1. BiSbSeS2 (Pnma): vdW-DF-cx theoretical band-gap energy 0.88 eV
2. double perovskite Cs₂NaInCl₆: hybrid DFT (HSE06) theoretical direct band gap 4.58 eV, theoretical band gap including spin-orbit coupling 4.55 eV; vs experiment: optical gap 4.9 eV (powder, UV-vis absorption)